Calculated properties

LaAcTi2O6 (#44) was studied in r2SCAN (remark: the magnetic order is undecided), where its net moment equals 0.20 μB/atom.
Within PBE, B2 YIn (#221) is found to have a bulk modulus of 57 GPa.
Within DD-r2SCANH, antifluorite K2O (Fm-3m) is found to have a calculated band gap of 4.68 eV.
Within r2SCAN, HfO2 (I4/m) is found to have a volume of 15.8 Å³/atom. Measurements on HfO2 (P21/c) find a volume of 11.53 Å³/atom (diffraction).